First-principles data

Experiment gives unstrained SrCO3 (Pnma) a highest zone-centre phonon of 1546 cm⁻¹ (298 K, Raman spectroscopy). Calculations on SrCO3 [R3m] (+1% uniaxial strain along [1-100]) with MACE-MPA-0 (machine-learned potential) (remark: without LO-TO splitting) yield a top optical phonon of 1389 cm⁻¹.
With PET-OMat-S (machine-learned potential), we obtain for PdAuZn [Cm, monoclinic] (-2.25% equibiaxial strain in (001)) (remark: without LO-TO splitting) a top optical phonon of 190 cm⁻¹.